First-principles data

| Formula | Space group | Method | Cell volume per atom [A^3/atom] | experiment |
|---|---|---|---|---|
| ZnMo2F8 | P-1 | r2SCAN+U | 14.3 | - |
| Cs5GeSb2As | Pnma | HSE06 hybrid DFT | 44.6 | - |
| NaCa2Ni2V2O8(AsO4) | P21/c | r2SCAN+U | 12.4 | - |
| MgBe3Se4 | I-42m | r2SCAN meta-GGA | 19.3 | - |
| Cu6Ge2HI6Br | P3m1 | HSE06+D3 | 24.6 | - |
| Th2Pt4InSn | P-3m1 | r2SCAN meta-GGA | 21.6 | - |
| MgMn2Se2S | P3m1 | r2SCAN meta-GGA | 24.1 | - |
| BaSrAlTaO6 | F-43m | HSE06 hybrid DFT | 12.2 | - |
| Cs2ScReB2O9 | C2221 | r2SCAN meta-GGA | 18.3 | - |
| RuPtSb6 | C2/m | r2SCAN+rVV10 | 25.3 | - |
| MgW2C3 | C2/m | r2SCAN meta-GGA | 10.4 | - |
| Ga5Sb2 | R-3m | rev-vdW-DF2 | 22.8 | - |
| PbSc2O4 | Pnma | B3LYP | 13.1 | - |
| Ca2Ga2TeO8 | C2/m | r2SCAN meta-GGA | 12.6 | - |
| NiCr2O7 | P21 | r2SCAN+U | 15.0 | - |
| Sc2MgB6 | P6/mmm | r2SCAN meta-GGA | 9.9 | - |
| CsRbMgCd2Te4 | Pbam | r2SCAN+rVV10 | 36.7 | - |
| KNaZn2As2 | P-3m1 | r2SCAN+rVV10 | 23.3 | - |
| BeSeO4 | C2221 | r2SCAN+rVV10 | 11.9 | - |
| B3N3H6 | P43212 | r2SCAN+rVV10 | 9.1 | volume = 10.14 Å³/atom (diffraction) |
| BaAg4Al4 | I422 | r2SCAN meta-GGA | 21.7 | - |
| Zr2Ta2O9 | Cmmm | HSE06 hybrid DFT | 14.0 | - |
| WP | P-6m2 | r2SCAN meta-GGA | 14.5 | WP (Pnma): volume = 14.39 Å³/atom (diffraction) |
| AgInP4S6 | P3 | r2SCAN meta-GGA | 26.2 | - |
| Ag6SF2 | P-31m | r2SCAN meta-GGA | 16.1 | - |
| BeCdSi2P4 | I-4 | r2SCAN meta-GGA | 18.9 | - |
| ZrSnS | P4/nmm | r2SCAN+rVV10 | 20.5 | - |
| Pt2BeGa2 | P-3m1 | DFT (PBEsol) | 14.7 | - |
| Fe7Ru2Si9 | P-3m1 | r2SCAN meta-GGA | 10.7 | - |
| Zn2MnS3 | Imm2 | r2SCAN meta-GGA | 20.2 | - |
| B4C | Cm | r2SCAN meta-GGA | 7.2 | - |
| LaAlO | P4/nmm | r2SCAN meta-GGA | 23.1 | - |